First-principles data

SevenNet-0 (machine-learned potential) gives tetragonal strontium titanium trioxide [I4/mcm] a volume of 12.3 Å³/atom. In experiments on SrTiO3 (I4/mcm), the volume is 11.84 Å³/atom (diffraction).

DFT-r2SCAN predicts that R8 Si [R-3] has a volume of 18.1 Å³/atom. As measured, Si (Fd-3m) has a volume of 20.02 Å³/atom (diffraction).

PET-OMat-S (machine-learned potential) gives monoclinic InGa₂Al₃As₆ (indium gallium aluminum arsenide) [Cm] a volume of 24.6 Å³/atom.

PET-OMat-S (machine-learned potential) gives monoclinic PbGe₃Te₄ [Cm] a volume of 30.3 Å³/atom.

r2SCAN+rVV10 predicts that rutile (titanium(IV) oxide) has a volume of 10.3 Å³/atom. In the lab, it shows a volume of 10.40 Å³/atom (diffraction).

PET-OMat-S (machine-learned potential) gives monoclinic Ga₅N₃As₂ [Cm] a volume of 16.0 Å³/atom.

DFT-PBE predicts that monoclinic ordered TaWMoAs₂.₅P₀.₅ [Cm] has a volume of 16.6 Å³/atom.

DFT-PBEsol predicts that monoclinic ordered Ga₀.₅Al₀.₅Sb₀.₅As₀.₅ [Pm] has a volume of 25.8 Å³/atom.

DFT-PBEsol predicts that monoclinic ordered YTa₀.₅Nb₀.₅O₄ [C2] has a volume of 12.1 Å³/atom.

PET-OMat-S (machine-learned potential) predicts that tetragonal ordered Cd₀.₂Zn₀.₈Se [I4̄m2] has a volume of 24.8 Å³/atom.

DFT-PBE gives rhombohedral ordered SrHf₀.₅Zr₀.₅O₃ [R3m] a volume of 14.4 Å³/atom.

DFT-PBEsol predicts that rhombohedral CdGeO₃ (cadmium metagermanate) [R3̄c] has a volume of 10.4 Å³/atom. In experiments on CdGeO3 (C2/c), the volume is 12.98 Å³/atom (diffraction).

CHGNet 0.3.0 (machine-learned potential) predicts that cubic Ti (titanium) [Fm3̄m] has a volume of 17.4 Å³/atom. Experimentally, Ti (P63/mmc) has a volume of 17.64 Å³/atom (diffraction).

DFT-PBE gives trigonal ordered Hg₀.₅Zn₀.₅S [P3m1] a volume of 23.5 Å³/atom.

DFT-PBE predicts that In3AlAs3Sb [Amm2] has a volume of 29.5 Å³/atom.

MACE-MPA-0 (machine-learned potential) predicts that rock-salt zirconium(IV) carbide has a volume of 13.2 Å³/atom. Experimentally, ZrC (Fm-3m) has a volume of 12.98 Å³/atom (298 K, diffraction).

PET-OMat-S (machine-learned potential) gives hexagonal PbS (lead monosulfide) [P6₃mc] a volume of 28.1 Å³/atom. As measured, PbS (Fm-3m) has a volume of 25.91 Å³/atom (150 K, diffraction).

DFT-PBEsol predicts that tetragonal WTiO₄ (tungsten titanium oxide) [I4̄m2] has a volume of 10.8 Å³/atom.

DFT-PBE predicts that rhombohedral ScAlO₃ (scandium orthoaluminate) [R32] has a volume of 10.3 Å³/atom. Experiment gives ScAlO3 (Pnma) a volume of 9.30 Å³/atom (293 K, diffraction).

PET-OMat-S (machine-learned potential) predicts that monoclinic ordered CsAg₂Cl₂I₀.₅Br₀.₅ [Pm] has a volume of 35.6 Å³/atom.

MACE-MPA-0 (machine-learned potential) gives FeCrSi2 [P21] a volume of 11.8 Å³/atom.

DFT-r2SCAN predicts that SnSi3 [C2/m] has a volume of 23.3 Å³/atom.

DFT-r2SCAN predicts that tetragonal PtNi₂Si₃ (platinum nickel silicide) [P4̄m2] has a volume of 13.6 Å³/atom.

PBE+D3(BJ) gives tetragonal BaSnF₄ (barium tin tetrafluoride) [P4/nmm] a volume of 17.6 Å³/atom.

PET-OMAD-S+D3(BJ) (machine-learned potential) predicts that monoclinic W₂MoS₆ (tungsten molybdenum sulfide) [Cm] has a volume of 16.4 Å³/atom.

optB88-vdW gives β-zirconium nitride iodide a volume of 21.7 Å³/atom.

PBE+D3(BJ) predicts that rhombohedral BiSbSe₃ [R3m] has a volume of 27.2 Å³/atom.

DFT-PBE predicts that Pt2Co2Cu11Ni [I4/mmm] has a volume of 12.3 Å³/atom.

DFT-PBEsol gives TaNbAsP [Imm2] a volume of 16.3 Å³/atom.

DFT-PBE gives PbAl2 [P-3m1] a volume of 22.9 Å³/atom.

PET-OMAD-S (machine-learned potential) gives SrPd2Ge2 [I4/mmm] a volume of 19.4 Å³/atom.

EAM (force field) predicts that TiAl4 [Immm] (remark: doubtful: it relaxed to a cell whose proportions differ from the given one's by over 8%) has a volume of 17.0 Å³/atom.